Calculated properties

1. Pb₂HfSnO₆ (P4/mmm, No. 123): r2SCAN+rVV10 (remark: doubtful: it includes the strain energy of another functional's geometry) ΔH_f -2.28 eV per atom
2. InAlPSb (R3m, No. 160): PBE ΔH_f -0.24 eV per atom
3. gamma-Si₃N₄ (Fd3̄m, No. 227): PBE (remark: doubtful) ΔH_f -0.95 eV per atom; vs observed: formation enthalpy = -776 kJ/mol (powder, oxide melt drop solution calorimetry)
4. LaYAl2O6 (P-3m1): MACE-MPA-0 (machine-learned potential) ΔH_f -3.29 eV per atom
5. ZrHf₃Si₂Ge₂ (Pmm2, No. 25): PBEsol ΔH_f -0.56 eV per atom
6. TiTa₂W₂Cr (C2/m, No. 12): r²SCAN ΔH_f -0.02 eV per atom
7. K4V2O7 (C2/m): PBE+U ΔH_f -2.38 eV per atom
8. ZrPtNi2Si4 (Pm): TPSS (remark: doubtful: it includes the strain energy of another functional's geometry) ΔH_f -0.48 eV per atom
9. NaGdGa6 (P4/mmm): MACE-MPA-0 (machine-learned potential) ΔH_f -0.26 eV per atom
10. TiPtTe4 (P2/m): LDA (remark: doubtful: it includes the strain energy of another functional's geometry) ΔH_f -0.46 eV per atom
11. ReFe₂Si (Fm3̄m, No. 225): r²SCAN (remark: doubtful: it includes the strain energy of another functional's geometry) ΔH_f 0.11 eV per atom
12. RuCo₃Si₈ (Cmmm, No. 65): PBE+rVV10L (remark: doubtful: it includes the strain energy of another functional's geometry) ΔH_f -0.42 eV per atom
13. TiIr₃Al₈ (Cmmm, No. 65): PBEsol ΔH_f -0.46 eV per atom
14. Cu₃NbSe₂S₂ (Cmm2, No. 35): r²SCAN ΔH_f -0.68 eV per atom
15. Pb₂ZrTiO₆ (Pmm2, No. 25): rSCAN (remark: doubtful: it includes the strain energy of another functional's geometry) ΔH_f -2.69 eV per atom
16. ScGaNb2O8 (C222): PBEsol ΔH_f -2.77 eV per atom
17. In₃Na₅O₄ (Cm, No. 8): rev-vdW-DF2 ΔH_f -1.03 eV per atom
18. rock salt MoN: PBEsol ΔH_f -0.25 eV per atom; vs observed: MoN (phase not stated): formation enthalpy = -70 kJ/mol
19. Sn₂FeNbO₆ (P4/mmm, No. 123): PBE (remark: doubtful: it includes the strain energy of another functional's geometry) ΔH_f -1.61 eV per atom
20. PbAl₂ZrSe₆ (I4̄2m, No. 121): LDA (remark: doubtful: it includes the strain energy of another functional's geometry) ΔH_f -0.61 eV per atom
21. In₄P₂AsSb (Pm, No. 6): PET-OMat-S+D3(BJ) (machine-learned potential) ΔH_f -0.10 eV per atom
22. Ce₃HfO₈ (P4/mmm, No. 123): MACE-MPA-0+D3(BJ) (machine-learned potential) ΔH_f -3.66 eV per atom
23. TiMoTe₄ (P6̄m2, No. 187): PW91 (remark: doubtful: it includes the strain energy of another functional's geometry) ΔH_f -0.43 eV per atom
24. ordered AlAs₀.₅P₀.₅ (P3m1, No. 156), ordered, space group P3m1, 17% unlike pairs: r²SCAN (remark: doubtful: it includes the strain energy of another functional's geometry) ΔH_f -0.68 eV per atom
25. MgEuPdIn₃ (P2₁/m, No. 11): PBE+U ΔH_f -0.44 eV per atom
26. Bi₂MgSnO₆ (P4/mmm, No. 123): PBEsol ΔH_f -1.50 eV per atom
27. ScIn₂GaN₄ (P3m1, No. 156): PET-MAD-S 1.6 (machine-learned potential) ΔH_f -0.65 eV per atom
28. HfZrS4 (P-4m2): r²SCAN ΔH_f -1.56 eV per atom
29. Zr₁₀Sn₇ (P3̄1m, No. 162): PET-OMat-S (machine-learned potential) ΔH_f -0.59 eV per atom
30. Pb2TiVO6 (P4/mmm): PBE ΔH_f -2.03 eV per atom
31. SnGePb6 (Amm2): PBE (remark: doubtful: it includes the strain energy of another functional's geometry) ΔH_f 0.12 eV per atom
32. CdSc₂S₄ (I4̄, No. 82): r²SCAN ΔH_f -1.56 eV per atom